When BaPbSn2O6 (barium lead tin oxide) (P4/mmm, No. 123) (at 15 GPa) is calculated with HSE06@PBE, the calculated band-gap energy is 3.76 eV.
We ran HSE06+D3(BJ) on In2GaPAs2 (P3m1, No. 156) and found that its calculated band-gap energy is 0.27 eV.
When InGaN2 (P3m1) (on the lattice of InScN2) is calculated with PBE0, the calculated band-gap energy is 1.67 eV. In experiments on In0.5Ga0.5N (alloy, wurtzite, P63mc), the band gap is 1.75 eV (film, 295 K, optical absorption).
When sodium niobate (R3m, No. 160) is calculated with HSE06, the calculated band-gap energy is 3.68 eV. Experiment gives NaNbO3 (Pbcm) an optical gap of 3.5 eV (at an unstated temperature, by electron energy-loss spectroscopy, on a polycrystal).
We ran GLLB-SC on TiSn4S10 (titanium tin sulfide) (P-3m1, No. 164) and found that its calculated band-gap energy is 1.12 eV.
When PbCdSSe (P3m1, No. 156) is calculated with LAK, the calculated band-gap energy is 1.40 eV.
We ran LDA on an atomically thin sheet of NbWS2Se2 (-1.5% biaxial strain in its plane) and found that its calculated band-gap energy is 0.00 eV.
We ran PBE on ZrTiV2Si4 (Pmmm) and found that its calculated band-gap energy is 0.00 eV.
We ran r2SCAN on Nb3AsP2 (C2) (+0.8% biaxial strain in the (001) plane) and found that its calculated band-gap energy is 0.00 eV.
We ran PBE0 on ordered Ba0.5Ca0.5TiO3 (Fm-3m, No. 225) (-0.75% biaxial strain in the (111) plane) and found that its calculated band-gap energy is 3.99 eV.
When hexagonal lanthanum oxide is calculated with GW (G₀W₀@PBE), the calculated band-gap energy is 5.39 eV. In experiments on La2O3 (P-3m1), the band gap is 6.0 eV (approximate).
When ordered Mg0.375Zn0.625O (P3m1, No. 156) (P3m1 order with 25% unlike pairs) is calculated with HSE03, the calculated band-gap energy is 2.79 eV.
We ran HSE06 on germanium selenide (Pnma, No. 62) (on the lattice of GeS) (remark: doubtful: the step to a band edge, which was taken from another method's bands, may not hold here) and found that its calculated band-gap energy is 0.47 eV. Experiment gives unstrained GeSe (Pnma) a band gap of 1.0 eV (single crystal, optical absorption).
When BiGaO3 (I4/mcm) is calculated with PBEsol, the calculated band-gap energy is 1.18 eV.
When K2NiO2 (I4/mmm) (-1.2% biaxial strain in the (001) plane) is calculated with TASK, the calculated band-gap energy is 1.57 eV.
When Si5C4Ge (I-4) (+1% biaxial strain in the (001) plane, other dimensions held) is calculated with rSCAN, the calculated band-gap energy is 1.19 eV.
We ran r2SCAN on Sr3ZrTi2O9 (Cmmm) and found that its calculated band-gap energy is 2.58 eV.
We ran HSE06@PBE on Ge2As2Te5 (P-3m1, No. 164) (+2% biaxial strain in the (0001) plane, other dimensions held) and found that its calculated band-gap energy is 0.52 eV.
When ordered In0.75Ga0.25As0.5Sb0.5 (P-4m2, No. 115) is calculated with LAK, the calculated band-gap energy is 0.00 eV.
We ran PBE on tetragonal CaTiO3 (I4/mcm) and found that its calculated band-gap energy is 2.31 eV. In experiments on CaTiO3 (orthorhombic perovskite, Pnma), the band gap is 3.5 eV.
When aluminum tantalate (P-4m2, No. 115) (at 4.5 GPa) is calculated with PBE, the calculated band-gap energy is 3.12 eV.
When rock-salt BaSe (Fm-3m) (at 0.5 GPa) is calculated with GW (G₀W₀@LDA), the calculated band-gap energy is 2.93 eV. In experiments on BaSe (Fm-3m) at ambient pressure, the band gap is 3.7 eV.
We ran PBE on Mg2Pt2TlHgSi2 (P3m1) (+1.6% biaxial strain in the (0001) plane) and found that its calculated band-gap energy is 0.00 eV.
When ordered Hf0.25Zr0.5Ti0.25O2 (P2, No. 3) (+2.25% shear strain between [010] and [001]) is calculated with GW (G₀W₀@PBE), the calculated band-gap energy is 4.72 eV.
When AuAg2Bi2 intermetallic (Cmce, No. 64) (+2.4% biaxial strain in the (100) plane) is calculated with RPBE, the calculated band-gap energy is 0.00 eV.
When magnesium titanate (P4mm, No. 99) is calculated with HSE06, the calculated band-gap energy is 4.65 eV. Experimentally, MgTiO3 (geikielite, R-3) has a band gap of 3.7 eV.
When wurtzite zinc sulfide (P6_3mc, No. 186) is calculated with PBE, the calculated band-gap energy is 2.07 eV. Measurements on it find a band gap of 3.91 eV (2H, 2 K, gap at Gamma).
We ran LAK on ordered W0.5Mo0.5 (Cmmm, No. 65) (+1.5% biaxial strain in the (010) plane, other dimensions held) and found that its calculated band-gap energy is 0.00 eV.
We ran HSEsol on Ba2TiPbO6 (P4/mmm) and found that its calculated band-gap energy is 1.62 eV.
We ran PBEsol on AlGa2N3 (aluminum gallium nitride) (Cmc2_1, No. 36) (+1.2% uniaxial strain along [010]) and found that its calculated band-gap energy is 2.59 eV. When AlGa2N3 (alloy, P63mc) is measured, the band gap is 4.09 eV (film, photoluminescence peak).
When Pb2FeBiO6 (lead iron bismuth oxide) (Fm-3m, No. 225) (at 7.5 GPa) is calculated with PBEsol (remark: not the ground state), the calculated band-gap energy is 0.00 eV.
We ran r2SCAN on MgSn5O6 (P4mm) and found that its calculated band-gap energy is 0.59 eV.